Computed values

When rhombohedral LiSn2As2 [R-3m, rhombohedral] is calculated with r²SCANh, the heat of formation is -0.28 eV/atom.
When orthorhombic lithium gallium oxide [Pna2_1, orthorhombic] is calculated with revPBE, the heat of formation is -1.90 eV/atom.
We ran DFT-r2SCAN on Th3P4-type trihafnium tetranitride and found that its heat of formation is -1.79 eV/atom.
When Rb2Cu2TiS4 [P42/mcm] is calculated with DFT-r2SCAN, the heat of formation is -1.24 eV/atom.
When Yb2Ni12P7 [P-6] is calculated with B3LYP, the heat of formation is -0.61 eV/atom.
When orthorhombic Cs2ZnGe3Se8 [P2_12_12_1, orthorhombic] is calculated with DFT-r2SCAN, the heat of formation is -0.77 eV/atom.
When monoclinic CaTe2O5 [P2_1/c, monoclinic] is calculated with r²SCAN+D4, the heat of formation is -1.79 eV/atom.
In experiments on AgI (P63mc), the formation enthalpy is -62 kJ/mol (at 298 K, from a thermochemical table). We ran DFT (LDA) on wurtzite silver(I) iodide and found that its heat of formation is -0.15 eV/atom.
Measurements on ZrCo (Pm-3m) find a formation enthalpy of -71.6 kJ/mol (298 K, direct synthesis calorimetry). We ran DFT-PBEsol on CsCl-type zirconium cobalt and found that its heat of formation is -0.30 eV/atom.
We ran DFT-r2SCAN on cubic Tl3TaS4 [I-43m, cubic] and found that its heat of formation is -0.83 eV/atom.
When NbCo2 (Fd-3m) is measured, the formation enthalpy is -13.7 kcal/mol (298 K). When C15 NbCo2 is calculated with revPBE, the heat of formation is -0.14 eV/atom.
Measurements on Zn3As2 (P42/nmc) find a formation enthalpy of -136 kJ/mol. We ran optB88-vdW on tetragonal trizinc diarsenide [P4_2/nmc, tetragonal] and found that its heat of formation is -0.15 eV/atom.
When Rb5Li6B11O22 [C2] is calculated with r²SCANh, the heat of formation is -2.52 eV/atom.
We ran r²SCAN0 on tetragonal CsAg5Te3 [P4_2/mnm, tetragonal] and found that its heat of formation is -0.48 eV/atom.
When lorandite (TlAsS2) is calculated with PBE0, the heat of formation is -0.30 eV/atom.
We ran revTPSS on Sr2CdGe2OS6 [P-421m] and found that its heat of formation is -1.28 eV/atom.